crystal & symmetry & system & functional & calculated bandgap [eV] & experimental value \\
\hline
SnPd2Pt2 & C2/m, monoclinic & - & LDA (VWN) & 0.0 & - \\
Pt2MoSiGe2 & Pmc21, orthorhombic & (010) surface plane, 9.3 Å film & HISS & 0.0 & - \\
Ru2ScP2 & I4/mmm, tetragonal & - & PBEsol & 0.0 & - \\
Al2S3 & C2/m, monoclinic & (100) surface plane, 7.4 Å film & TM & 1.8 & bulk Al2S3 (wurtzite): band gap = 4.1 eV (298 K) \\
ZrInTlBr6 & R3, rhombohedral & - & HSE06 & 3.1 & - \\
Bi2AuSb & R-3m, rhombohedral & (11-20) surface plane, 10.7 Å film & LDA & 0.0 & - \\
NiPt4Co3 & I4/mmm, tetragonal & (100) surface plane, 9.4 Å film & HSE06 & 0.0 & - \\
IrRuBaAs2 & - & (100) thin film, about 8 Å thick, with Co for the outermost Ru & HSE06 & 0.0 & - \\
Ta3Hf2 & - & (001) thin film, about 9 Å thick ({433} on the underlying cubic axes), with Zr for the outermost Hf & vdW-DF3-opt1 & 0.0 & - \\
La3P2 & R-3m, rhombohedral & - & r²SCAN+SOC & 0.0 & - \\
AuHfN & - & (010) thin film, about 10 Å thick (on the ordered crystal's own axes) & HISS & 0.0 & - \\
ZnAuPt2 & P4/mmm, tetragonal & - & HSE06 & 0.0 & - \\
Hg2Mg2Te3Se & Pm, monoclinic & - & WC & 0.7 & - \\
diamond cubic Si & Fd-3m & - & HISS & 1.4 & band gap = 1.1 eV (diamond cubic) \\
RhFeTi4 & P4/mmm, tetragonal & (101) surface plane, 11.4 Å film & HSE06 & 0.0 & - \\
Al4Se4TeS & Pmm2 & - & LDA & 2.4 & - \\
Pb3MgS4 & R-3m, rhombohedral & (11-20) surface plane, 8.1 Å film & HISS & 2.7 & - \\
WTa4Se10 & Cm, monoclinic & - & LDA & 0.0 & - \\
Ta3Pt4 & - & (110) film, about 7 Å thick, with Mo for the outermost Ta & EV93 & 0.0 & - \\
PtGdSi & I41md, tetragonal & (110) surface plane, 4.3 Å film & r2SCAN & 0.0 & - \\
Zn3Hg2S2Te3 & Imm2, orthorhombic & (010) surface plane, 4.2 Å film & HSE06 & 1.8 & - \\
CuZn3MnZr & R3m, rhombohedral & - & r2SCAN & 0.0 & - \\
V2TiC2 & - & (11-20) thin film, about 7 Å thick (on the ordered crystal's own axes) & r2SCAN & 0.0 & - \\
BiCaSbO4 & Cm, monoclinic & - & LDA & 1.8 & - \\